Simulation summary

SevenNet-0 (machine-learned potential) run on lead hafnium ruthenium oxide (Pb2HfRuO6) (space group C2/m) finished: enthalpy of formation = -1.77 eV atom⁻¹
DFT (r2SCAN) run on BaKNbO6Zr (space group F-43m) finished: theoretical min. direct gap = 2.806 eV
PET-OMat-S (machine-learned potential) run on ilmenite-type MgSnO3 (space group R-3), at 5 GPa finished: enthalpy difference with respect to the R32 structure = -12.91 meV atom⁻¹
DFT (r2SCAN) run on B2 HfRu (space group Pm-3m) finished: cell parameter a = 3.225 angstrom, crystallographic density Dx = 13.84 g/cc, nearest-neighbor distance averaged over all atoms = 2.793 angstrom [expt.: a = 3.225 Å (diffraction)]
DFT (r2SCAN) run on Bi5SbSeTe8, sheet, +2% biaxial strain in its plane finished: electron band mass = 0.11 mₑ
MACE-MPA-0 (machine-learned potential) run on beta-LiAl (space group Fd-3m), +1% biaxial strain in the (111) plane finished: strain energy = 1.285 meV atom⁻¹, average in-plane stress (σxx + σyy)/2 (tensile > 0) = 1.266 GPa
WC run on barium copper gallium phosphide (BaCuGaP2) (space group I-4m2) (remark: doubtful) finished: electronic density of states near the Fermi level (within about 0.2 eV) = 0.111 states/eV per atom
mBJ run on AlSbFe2O6 (space group R3) finished: net magnetization = 0.00 Bohr magnetons per atom
DFT (PBEsol) run on GeN8Si2Sn3 (space group Pm) finished: electron band mass = 0.24 mₑ
DFT (PBEsol) run on zirconium niobium nitride (ZrNbN2) (space group P4/mmm), uniaxially strained by +1% along [001] finished: cell parameter a = 3.151 angstrom, lattice parameter c = 4.515 angstrom, crystallographic density Dx = 7.861 g/cc, nearest-neighbor distance averaged over all atoms = 2.228 angstrom, shortest Zr nearest-neighbour distance = 2.228 angstrom, longest Zr bond length in the first coordination shell = 2.257 angstrom
DFT (PBE) run on CdMgSSe (space group P3m1) finished: crystallographic density Dx = 3.886 g/cc, nearest-neighbor distance averaged over all atoms = 2.525 angstrom, cell parameter a = 4.229 angstrom, lattice parameter c = 6.834 angstrom, Mg-site bond length averaged over the 4 nearest neighbours = 2.555 angstrom
GFN1-xTB (tight binding) run on B7N8Sc (space group Cm) finished: volume per atom = 9.1 Å³/atom
DFT (PBEsol) run on indium aluminum arsenide (InAl2As3) (space group P3m1) finished: single-crystal elastic constant C13 = 35.96 GPa, single-crystal elastic constant C33 = 128.1 GPa, single-crystal elastic constant C44 = 29.99 GPa, ν_VRH = 0.278, empirical-model Hv = 5.185 GPa, vL (polycrystal) = 5.024 km s⁻¹
DFT (PBE) run on GeO6Si2 (space group C222), uniaxially strained by -1.6% along [100] finished: volume per atom = 14.8 Å³/atom
DFT-LDA run on copper zinc oxide (CuZn6O7) (space group R3m) finished: volume per atom = 11.4 Å³/atom
PBE+D3(BJ) run on W2MoS5Se (space group Cm) (remark: doubtful) finished: electron band mass = 0.56 mₑ
DFT (PBEsol) run on SmCo2Al3 intermetallic (space group P6/mmm), +1% equibiaxial strain in (0001) (remark: doubtful: the reference from which the result counts may be unsound) finished: strain energy = -0.236 meV atom⁻¹
MACE-MPA-0 (machine-learned potential) run on manganese molybdenum boride (MnMoB2) (space group I-4m2) finished: lowest zone-centre optic mode frequency (negative when imaginary) = 150.8 1/cm
PBE+D3(BJ) run on InSbSe2Te (space group R3m), -2% equibiaxial strain in (0001) finished: volume per atom = 27.0 Å³/atom
DFT (r2SCAN) run on ruthenium cobalt nickel silicide (RuCo3NiSi10) (space group Imm2), +3% equibiaxial strain in (001) finished: theoretical band-gap energy = 0.00 eV
rev-vdW-DF2 run on indium nitride (InN) (space group F-43m) finished: VRH shear modulus G = 51.65 GPa, modulus of elasticity (Hill average) = 136.0 GPa, energy difference ΔE with respect to the wurtzite phase = 7.40 meV atom⁻¹, ν_VRH = 0.316, empirical-model Hv = 7.799 GPa, vL (polycrystal) = 5.392 km s⁻¹ [expt.: InN (P63mc): Vickers hardness = 11.2 GPa]
DFT (PBE) run on aluminum indium nitride (Al5InN6) (space group P2/m) finished: crystallographic density Dx = 4.998 g/cc, nearest-neighbor distance averaged over all atoms = 2.049 angstrom, cell parameter a = 5.149 angstrom, lattice constant b = 2.959 angstrom, lattice parameter c = 7.280 angstrom, β angle of the conventional unit cell = 90.04 degrees
MACE-MPA-0 (machine-learned potential) run on HZO (HfZrO4) (space group P-4m2), +0.5% equibiaxial strain in (110) finished: strain energy = 0.692 meV atom⁻¹, average in-plane stress (σxx + σyy)/2 (tensile > 0) = 1.892 GPa
DFT-LDA run on tungsten molybdenum nitride (WMoN2) (space group P3m1) finished: electronic density of states near the Fermi level (within about 0.2 eV) = 0.650 states/eV per atom, mean Fermi velocity ⟨vF⟩ = 3.200 10⁵ m/s